Calculated properties

Calculations on the (0 1 0) surface of Al5InAs6 (Cm) (12.2 Å film) with HSE yield a calculated band-gap energy of 1.6 eV. Calculations on the (0 0 1) surface of rutile GeO2 (8.7 Å film) with rigid-ion Morse (force field) yield an E_surf of 2.5 J/m^2. With DFT-LDA, we obtain for a two-dimensional crystal of ordered Sn0.5Ge0.5Se (P2_1/m) (2 layers) a calculated band-gap energy of 0.6 eV. With r2SCAN+rVV10, we obtain for Fe6Co5Ni (Cmmm) a density of states N(E) averaged over approximately EF ± 0.4 eV of 0.619 states/eV per atom, a spin polarization near EF of -56.72 % and a highest spin magnetic moment among all atomic sites of 3.097 μB. Calculations on the (11-20) surface of AlBNP (P3m1) (9.5 Å film) with HSE06@PBE yield a calculated band-gap energy of 2.4 eV. Calculations on the (0 1 0) surface of anticotunnite Na2S (10.8 Å film) with DFT-LDA yield a calculated band-gap energy of 1.6 eV. With GGA-PBE, we obtain for MnFeNi4Pt2 (P-4m2) a V/N of 13 Å^3/atom. With rev-vdW-DF2, we obtain for Hf-site Zr (Zr_Hf) in ordered Hf0.5Ti0.5Ge (Pmma) (25% Zr) a density of states N(E) averaged over approximately EF ± 0.4 eV of 0.520 states/eV per atom. With r²SCAN, we obtain for the (0001) surface of SnO2 (P3_221) (12.8 Å film) an ionisation energy of 7.7 eV. Experimentally, SnO2 (P42/mnm) has an ionisation energy of 7.9 eV. With HSE, we obtain for a two-dimensional crystal of GeSSe (P3m1) (4 layers) (remark: doubtful: the step to a band edge, which was taken from another method's bands, may not hold here) a calculated band-gap energy of 0.2 eV. Calculations on SrSi2 (I4_1/amd) with SevenNet-l3i5 (machine-learned potential) yield a V/N of 23 Å^3/atom. In experiments on it, the volume is 22.63 Å³/atom (diffraction). With optB88-vdW, we obtain for GeSc2Se2Te2 (Imm2) an E_form of -1.0 eV atom⁻¹.